When B2 AgLi is calculated with PW91, the density of states N(E) averaged over approximately EF ± 0.2 eV is 0.288 states/eV per atom.
We ran SevenNet-0 (machine-learned potential) on FeB-type HfSi and found that its average volume per atom is 17.2 Å^3/atom. Measurements on it find a volume of 16.97 Å³/atom (diffraction).
When Al3As2Sb (P3m1, no. 156) is calculated with HSE, the computed E_gap is 1.27 eV.
When Ba2InSbSe5 (Cmc21, no. 36) (+3% isotropic strain within the (001) plane) is calculated with CHGNet 0.3.0 (machine-learned potential), the average volume per atom is 31.9 Å^3/atom. When unstrained Ba2InSbSe5 (Cmc21) is measured, the volume is 29.56 Å³/atom (153 K, diffraction).
We ran GGA-PBEsol on HfTi5C3N3 (Cm) and found that its density of states N(E) averaged over approximately EF ± 0.4 eV is 0.299 states/eV per atom.
We ran GGA-PBEsol on La2ScGaO6 (Fm-3m) (at 5 GPa) and found that its average volume per atom is 12.0 Å^3/atom.
When Co2Fe2NiPd3 (P2/m, no. 10) (under biaxial strain of +1.6% in the (001) plane, other dimensions fixed) is calculated with PET-OMat-S (machine-learned potential), the strain energy is 8.044 meV atom⁻¹ and the half-trace of the in-plane stress tensor (compression negative) is 6.019 GPa.
We ran GFN1-xTB (tight binding) on Ga2AlPAs2 (I-4m2) (-0.75% uniaxial strain along [100]) and found that its average volume per atom is 22.6 Å^3/atom.
When O4ScTa (P-1, no. 2) (uniaxial strain ∥ [100]: +0.5%) is calculated with GGA-PBEsol, the cell parameter a is 5.000 Å, the lattice constant b is 5.105 Å, the cell length c is 5.180 Å, the crystallographic density Dx is 7.397 g/cm3, the mean nearest-neighbor separation is 1.985 Å and the minimum first-shell distance around Sc is 2.064 Å.
We ran GGA-PBE on COTiZn (R3m, no. 160) and found that its E_f is -0.79 eV per atom.
We ran r²SCAN on GeO6Si2 (C2, no. 5) (+0.8% isotropic strain within the (001) plane) and found that its electron effective mass m* is 0.52 mₑ.
When Hf5N6Ti (P4/mmm, no. 123) is calculated with SCAN, the density of states N(E) averaged over approximately EF ± 0.4 eV is 0.322 states/eV per atom.
When a sheet of TiGePTe2 (+2% biaxial strain in its plane) is calculated with rev-vdW-DF2 (remark: without LO-TO splitting), the highest Γ-point phonon frequency is 266 1/cm.
When CaGaGeH (P3m1, no. 156) (+2% isotropic strain within the (0001) plane) is calculated with GGA-PBE, the average volume per atom is 18.4 Å^3/atom. As measured, unstrained CaGaGeH (P3m1) has a volume of 17.90 Å³/atom (diffraction).
When spinel MnO4Rh2 (+4.5% shear, axes [001] and [110]) is calculated with GGA-PBE (remark: doubtful: differences from other cells or methods may come from unequal k-meshes, smearings or other settings), the largest on-site spin moment is 3.770 μB.
We ran GGA-PBEsol on CoFeMnNi (Pmmm, no. 47) and found that its computed E_gap is 0.00 eV.